We ran GW (G0W0 from PBE) on trigonal GaAlN2 (P3m1) and found that its calculated smallest direct gap is 3.892 eV.
We ran GGA-PBE on tetragonal Ba2HfZrO6 (P4/mmm) (+3% uniaxial strain along [100]) and found that its calculated smallest direct gap is 3.219 eV.
When wurtzite gallium arsenide (-1.5% biaxial strain in the (0001) plane) is calculated with GW (G0W0 from PBE), the calculated smallest direct gap is 1.258 eV. Experimentally, unstrained GaAs (sphalerite, F-43m) has a band gap of 1.43 eV (at Γ).
When rhombohedral Mg4Cd3O7 (R-3m) (on the lattice of Mg4Zn3O7) is calculated with r²SCAN, the calculated smallest direct gap is 1.695 eV.
When cubic hafnium silicate (HfSiO4) (F-43m) (+1% biaxial strain in the (001) plane) is calculated with HSE06@PBE, the calculated smallest direct gap is 6.342 eV.
We ran HSE06@PBE on hexagonal magnesium sulfide (MgS) (P6_3mc) and found that its calculated smallest direct gap is 4.500 eV.
When monoclinic ScAgI4 (P2/m) is calculated with PBE+D3(BJ), the calculated smallest direct gap is 0.819 eV.
We ran rev-vdW-DF2 on anti-K2NiF4-type Ca4P2O (+1.5% biaxial strain in the (110) plane) and found that its calculated smallest direct gap is 1.499 eV.
We ran GGA-PBE on rhombohedral AgBiF4 (R-3m) (on the lattice of NaBiF4) and found that its calculated smallest direct gap is 2.458 eV.
When PbCaHfSnO6 (F-43m) is calculated with GGA-PBE, the calculated smallest direct gap is 3.248 eV.
When cubic zinc telluride is calculated with mBJ, the calculated smallest direct gap is 2.321 eV. In the lab, ZnTe (F-43m) shows a band gap of 2.26 eV (298 K).
We ran GGA-PBEsol on InAlSb2 (R3m) and found that its calculated smallest direct gap is 0.403 eV.
We ran GW (G0W0 from PBE) on monoclinic MgH4O2Cl2 (C2/m) (+1.12% shear strain between [001] and [010]) and found that its calculated smallest direct gap is 8.454 eV.
We ran HSE on trigonal Ga2TeSe (P-3m1) (-2.4% uniaxial strain along [0001]) and found that its calculated smallest direct gap is 0.943 eV. In experiments on GaTe0.5Se0.5 (alloy, monoclinic, C2/m), the band gap is 1.8 eV (nanostructure, photoluminescence).
When hexagonal indium nitride is calculated with HSE03, the calculated smallest direct gap is 0.391 eV. When it is measured, the band gap is 0.7 eV (300 K, direct).
We ran GW (G0W0 from PBE) on NaBr2F (P4/mmm) and found that its calculated smallest direct gap is 2.832 eV.